Computed values

cubic Mg2Si (Fm-3m) by the study of doping limits (r²SCAN, against HSE06's band edges) => E_CBM − E_pin for n-type doping -0.67 eV, p-type Fermi-level pinning energy above the valence-band maximum -0.31 eV
InAsS3 (Cmc21) by DD-RSH-CAM with spin-orbit coupling => computed bandgap difference (lowest direct − fundamental, DD-RSH-CAM) 0.61 eV
monoclinic Ga2Si2O7 (C2/c) by r²SCAN+rVV10 => surface energy weighted by Wulff facet area fractions 1.13 J/m², relative area of the most exposed facet family in the Wulff construction 59 %, Wulff shape flatness 1.41, degree of elongation of the equilibrium particle shape 1.12, formation energy of a 5 nm nanoparticle -2.510 eV atom⁻¹
monoclinic Al2Ge2O7 (C2/c) by r²SCAN+rVV10 => electron effective mass m* 0.41 m_e
monoclinic Na5SbO5 (C2/m) by r²SCAN => magnetic moment 0.00 μB per atom
monoclinic Ac5Te7 (C2/m) by r²SCAN+rVV10 => density ρ 7.00 g/cc, E_hull (compound itself excluded from the hull) 47 meV atom⁻¹, cohesive energy per atom 4.91 eV atom⁻¹, DOS at the Fermi level 0.16 per eV per atom
orthorhombic FeScSi (Pnma), spin-unpolarized by r²SCAN => computed bandgap 0.00 eV
orthorhombic Zn2La5O2 (Ima2) by r²SCAN+rVV10 => degree of elongation of the equilibrium particle shape 1, Wulff shape flatness 1.039, relative area of the most exposed facet family in the Wulff construction 15 %, surface energy weighted by Wulff facet area fractions 1.00 J/m², formation energy of a 5 nm nanoparticle -1.266 eV atom⁻¹, Wulff crystal sphericity 0.97
monoclinic NbLiK2O4 (110) (P21/c) by r²SCAN => surface energy per unit area 0.32 J/m²
triclinic Ca8Ge7SbO24 (P-1) by r²SCANh => density ρ 5.20 g/cc, E_hull (compound itself excluded from the hull) 107 meV atom⁻¹
monoclinic Sc6Se5 (C2/m) by r²SCAN => specific surface energy of the easiest face in its most favourable termination 0.46 J/m², WF of the most easily formed facet in its most stable termination 3.13 eV
Ag8Ta3Nb4AsO24 (I4/mmm), (101) surface by r²SCAN (remark: perhaps lowered by a distortion) => surface energy per unit area 0.97 J/m²
triclinic Cr8CaBa7F40 (P1) by r²SCAN+U => shear modulus 23 GPa, Young's modulus E 58 GPa
orthorhombic Ca3As4 (Fdd2) by r²SCAN+rVV10 => cell volume per atom 24.4 Å^3/atom
CsCl-type TlLi by r²SCAN => cell volume per atom 20.5 Å^3/atom [experiment: volume 20.27 Å³/atom (diffraction)]
rock salt CaO (Fm-3m), point defect S_{i} by r²SCAN, against HSE06's band edges => E_C − E_D 4.22 eV, acceptor ionization energy ΔE_A from the valence band edge 4.05 eV, depth of the deepest CTL from the closest band edge 1.26 eV
rhombohedral VIn3O6 (R-3) by r²SCAN (remark: the magnetic order is undecided) => magnetic moment 0.00 μB per atom
monoclinic IrMgO4 (P21/c) by PBEsol => density ρ 7.23 g/cc, E_hull (compound itself excluded from the hull) 61 meV atom⁻¹, DOS at the Fermi level 0.50 per eV per atom
hexagonal FeSc6Sb2 (11-21) (P-62m) by r²SCAN => surface energy per unit area 1.22 J/m²
wadeite-type HfRb2Si3O9 by HSE06 => computed minimum direct energy gap 6.97 eV
Sc2WO6 (P42/mnm) by r²SCAN => cell volume per atom 11.7 Å^3/atom
La3Co2Al3 (C2/m), (001) surface, no spin by r²SCAN => vacuum work function 3.09 eV
Cu2ZnGeTeS3 (P1) by HSE06 => computed minimum direct energy gap 1.52 eV
tetragonal CdCuAgSiS4 (I-4) by HSE06+D3 => cell volume per atom 20.0 Å^3/atom
orthorhombic TiSrSi2O7 (Cmcm) by r²SCAN => magnetic moment 0.00 μB per atom
monoclinic Mo5Nb5Si6 (11-1) (Cm) by r²SCAN => surface energy per unit area 2.26 J/m²
anatase-type ZrO2 (100) by r²SCAN => surface energy per unit area 1.07 J/m² [experiment: ZrO2 (amorphous): mean surface energy 0.7 J/m² (surface enthalpy, derived from calorimetric data)]
monoclinic Al7Pd4La3 (100) (C2/m) by r²SCAN+rVV10 => vacuum work function 3.20 eV
monoclinic GaAu8K4 (10-1) (C2/m) by r²SCAN => vacuum work function 2.91 eV
hexagonal SnNaN (P63mc) by HSE06+D3 => computed minimum direct energy gap 2.49 eV, bandgap calculated with spin–orbit coupling (SOC) 1.98 eV, density ρ 5.25 g/cc, E_hull (compound itself excluded from the hull) 17 meV atom⁻¹
orthorhombic IrGe (011) (Pnma) by r²SCAN => surface energy per unit area 1.43 J/m²
tetragonal Mg2Sc2Y (101) (I4/mmm) by PBEsol => vacuum work function 3.27 eV